First-principles data

r2SCAN+rVV10 predicts that LaPbO<sub>2</sub>Cl (#107) has a cell volume per atom of 20.2 A^3/atom.
r2SCAN+rVV10 gives cubic CsGeCl3 (Pm-3m) a cell volume per atom of 28.7 A^3/atom.
r2SCAN predicts that Pd<sub>5</sub>ScH<sub>4</sub> (#5) has a cell volume per atom of 10.8 A^3/atom.
r2SCAN gives PtMoGe (#62) a cell volume per atom of 15.2 A^3/atom.
r2SCAN predicts that WMgO<sub>4</sub> (#12) has a cell volume per atom of 12.7 A^3/atom. Experimentally, WMgO4 (P2/c) has a volume of 10.98 Å³/atom (diffraction).
r2SCAN gives BeKBO<sub>3</sub> (#12) a cell volume per atom of 12.0 A^3/atom.
r2SCAN gives NiLiH<sub>3</sub> (#65) a cell volume per atom of 7.3 A^3/atom.
r2SCAN predicts that PtK<sub>2</sub>H<sub>2</sub> (#70) has a cell volume per atom of 20.1 A^3/atom.
r2SCAN predicts that NaBiF₆ (Fm3̄m, no. 225) has a cell volume per atom of 19.4 A^3/atom. As measured, NaBiF6 (R-3) has a volume of 16.36 Å³/atom (diffraction).
r2SCAN+rVV10 predicts that NaMgBi (P63mc) has a cell volume per atom of 27.5 A^3/atom.
r2SCAN gives Bi<sub>2</sub>TlKS<sub>4</sub> (#10) a cell volume per atom of 27.3 A^3/atom.
r2SCAN+rVV10 predicts that AuPtCa<sub>2</sub>As<sub>2</sub> (#187) has a cell volume per atom of 21.7 A^3/atom.
r2SCAN gives Sc6WO12 (R-3) a cell volume per atom of 11.3 A^3/atom. Experimentally, it has a volume of 11.66 Å³/atom (diffraction).
r2SCAN gives AlMg<sub>2</sub>Sc (#123) a cell volume per atom of 20.5 A^3/atom.
r2SCAN gives ScLi<sub>3</sub>F<sub>6</sub> (#150) a cell volume per atom of 10.3 A^3/atom.
r2SCAN gives MgCaSi<sub>2</sub>N<sub>4</sub> (#82) a cell volume per atom of 11.3 A^3/atom.
r2SCAN+rVV10 gives SnMgLi<sub>2</sub>Se<sub>4</sub> (#31) a cell volume per atom of 25.4 A^3/atom.
PBE gives YTe (#194) a cell volume per atom of 29.7 A^3/atom. In experiments on YTe (Fm-3m), the volume is 28.57 Å³/atom (diffraction).
r2SCAN predicts that Rb2NaErF6 (Fm-3m) has a cell volume per atom of 16.9 A^3/atom.
r2SCAN+rVV10 gives CsClF<sub>2</sub> (#123) a cell volume per atom of 24.6 A^3/atom.
r2SCAN predicts that CuPd<sub>2</sub>Rb<sub>3</sub>Te<sub>2</sub> (#8) (treated as non-magnetic) has a cell volume per atom of 30.6 A^3/atom.
r2SCAN+rVV10 predicts that KCl<sub>3</sub> (#61) has a cell volume per atom of 27.8 A^3/atom.
r2SCAN gives SnAgLi<sub>2</sub> (#216) a cell volume per atom of 17.5 A^3/atom. Experiment gives SnAgLi2 (F-43m) a volume of 17.58 Å³/atom (diffraction).
r2SCAN+U gives CrNdSrO<sub>4</sub> (#107) a cell volume per atom of 13.0 A^3/atom.
r2SCAN+rVV10 predicts that Ca2SnCl6 (P-31m) has a cell volume per atom of 28.1 A^3/atom.
r2SCAN gives SrHg (Pm-3m) a cell volume per atom of 31.2 A^3/atom. In the lab, it shows a volume of 30.16 Å³/atom (diffraction).
r2SCAN+rVV10 gives HgY<sub>4</sub>Cl<sub>12</sub> (#12) a cell volume per atom of 24.9 A^3/atom.
r2SCAN+U predicts that CrF<sub>2</sub> (#14) has a cell volume per atom of 13.1 A^3/atom. As measured, CrF2 (P21/c) has a volume of 12.96 Å³/atom (diffraction).
r2SCAN+rVV10 predicts that MoO<sub>3</sub> (#5) has a cell volume per atom of 13.6 A^3/atom. In the lab, MoO3 (Pnma) shows a volume of 12.69 Å³/atom (diffraction).
r2SCAN+rVV10 predicts that LaPbTlCl<sub>6</sub> (#44) has a cell volume per atom of 28.9 A^3/atom.
r2SCAN predicts that Pd<sub>2</sub>Mg<sub>5</sub>Ca<sub>3</sub> (#127) has a cell volume per atom of 24.5 A^3/atom.
PBEsol gives SnAuLi<sub>2</sub> (#216) a cell volume per atom of 16.7 A^3/atom. In the lab, it shows a volume of 16.68 Å³/atom (diffraction).